Computed values

Task: estimate the PBEsol result for B2 platinum manganese (remark: not the ground state; doubtful).
Answer: electronic DOS in a window of about ±0.2 eV centered on the Fermi energy 0.734 states/eV per atom, average Fermi velocity 4.098 10⁵ m/s and spin polarisation in the vicinity of the Fermi level -51.47 %

Q: What does PET-OMAD-S (machine-learned potential) give for Al2NP (#156) (remark: without LO-TO splitting)?
A: The ω_max(Γ) is 720 cm⁻¹.

Task: estimate the PBE result for Co2PtPdSi2 (#115) (+4.5% [001] uniaxial strain).
Answer: a 3.861 Å, c-axis lattice parameter 5.705 Å, mass density 9.284 g/cc, average nearest-neighbour interatomic distance 2.369 Å, shortest bond length from Pd to its first coordination sphere 2.512 Å and longest Pd–neighbour distance in the first coordination sphere 2.853 Å

Q: What does r2SCAN give for Ti3MoSi3Ge (#25) (ε_biax = +0.8% in the (100) plane)?
A: The a is 3.510 Å, the b lattice parameter is 4.497 Å, the c-axis lattice parameter is 7.558 Å, the mass density is 5.518 g/cc, the average nearest-neighbour interatomic distance is 2.564 Å and the shortest bond length from Mo to its first coordination sphere is 2.579 Å.

Q: What does SCAN give for Li2N3 (#12) (remark: doubtful: it includes the strain energy of another functional's geometry)?
A: The enthalpy of formation is 0.26 eV/atom.

Q: What does PBE0 give for RbNaH2O2 (Pm) (+2% biaxial strain in the (001) plane)?
A: The calculated lowest direct bandgap is 4.835 eV.

Task: estimate the PBE+D3(BJ) result for ordered In0.5Ga0.5Se (#160) (ε_biax = +3% in the (0001) plane) (remark: without LO-TO splitting).
Answer: ω_max(Γ) 250 cm⁻¹

Q: What does PET-OMat-S (machine-learned potential) give for ordered SnS0.4Se0.2Te0.4 (#107) (P = 4.5 GPa)?
A: The average volume per atom is 26.7 Å^3/atom.

Task: estimate the PBEsol result for Ge4Si (Imma) (-1.5% biaxial strain in the (001) plane).
Answer: average volume per atom 21.7 Å^3/atom

Task: estimate the PET-MAD-S 1.6 (machine-learned potential) result for Ti2SnMoS8 (#12) (shear strain of +3.6% between the [010] and [100] directions).
Answer: elastic strain energy 2.988 meV atom⁻¹ and τ 1.276 GPa

Task: estimate the r2SCAN+rVV10 result for orthorhombic lanthanum vanadite (ferromagnetic configuration).
Answer: electronic DOS in a window of about ±0.4 eV centered on the Fermi energy 0.442 states/eV per atom, spin polarisation in the vicinity of the Fermi level 99.99 % and maximum local spin moment 1.822 μ_B
As measured, LaVO3 (distorted perovskite, Pnma) has an ordered moment of 1.3 μB (for V, neutron scattering).

Q: What does LAK give for Mo2Si5C7 (R3m) (+1% biaxial strain in the (0001) plane)?
A: The electronic DOS in a window of about ±0.4 eV centered on the Fermi energy is 0.247 states/eV per atom.